formula & symmetry & case & method & remark & V/N [Å³/atom] & observed \\
\hline
cubic Al & Fm$\bar{3}$m, #225 & +1.5% (001) biaxial strain & GGA-PBEsol & doubtful: the k-mesh, or the interpolation on it, may be too coarse & 16.5 & unstrained Al (Fm-3m): volume = 16.41 Å³/atom (diffraction) \\
L12 Ni$_3$Ge & Pm$\bar{3}$m, #221 & - & GGA-PBEsol & - & 10.9 & - \\
tetragonal Ga$_4$P$_3$As & P$\bar{4}$m2, #115 & - & GFN1-xTB (tight binding) & - & 22.8 & - \\
cubic MoTa & Pm$\bar{3}$m, #221 & - & PET-OMAD-S (machine-learned potential) & - & 16.3 & - \\
CsCl-type OsHf & - & - & AM05 & - & 16.6 & volume = 16.99 Å³/atom (diffraction) \\
ε-TiH$_2$ & I4/mmm, #139 & - & LDA & - & 6.8 & volume = 7.25 Å³/atom (diffraction) \\
quartz (SiO$_2$) & P3$_1$21, #152 & P = 2 GPa & LAK & - & 12.0 & SiO2 (P3221) at ambient pressure: volume = 12.58 Å³/atom (298 K, diffraction) \\
trigonal HfTiCN & P3m1, #156 & - & WC & - & 10.9 & - \\